First-principles data

Na6ZnBr8 (space group Fm-3m) by r2SCAN+rVV10 → volume per atom 26.6 Å3/atom
cubic indium digermanate by r²SCAN → volume per atom 10.5 Å3/atom [lab value: In2Ge2O7 (C2/m): volume = 12.73 Å³/atom (300 K, diffraction)]
HfZrC (space group Imma, no. 74) by r²SCAN → volume per atom 16.9 Å3/atom
TaNbAl6 (space group P4/mmm) by r²SCAN → volume per atom 15.7 Å3/atom
Zr$_{3}$Ga$_{5}$ (space group Cmcm, no. 63) by r²SCAN → volume per atom 17.7 Å3/atom
MnGe$_{2}$ (space group I4/mcm, no. 140) by r²SCAN → volume per atom 15.2 Å3/atom
Cu$_{2}$CdIn$_{2}$Se$_{5}$ (space group Cm, no. 8) by r²SCAN → volume per atom 25.4 Å3/atom
CoIn$_{3}$ (space group P4$_{2}$/mnm, no. 136) by r²SCAN → volume per atom 20.5 Å3/atom [lab value: volume = 20.68 Å³/atom (diffraction)]
K3HSe2O8 (space group C2/c) by r2SCAN+rVV10 → volume per atom 14.9 Å3/atom [lab value: volume = 15.53 Å³/atom (diffraction)]
Mg$_{2}$Sn$_{2}$Sb$_{3}$N (space group C2, no. 5) by r²SCAN → volume per atom 27.7 Å3/atom
MgHgSn$_{2}$P$_{4}$ (space group I$\bar{4}$, no. 82) by r²SCAN → volume per atom 25.2 Å3/atom
Li$_{3}$Au$_{3}$Sn$_{2}$ (space group R3m, no. 160) by r²SCAN → volume per atom 17.9 Å3/atom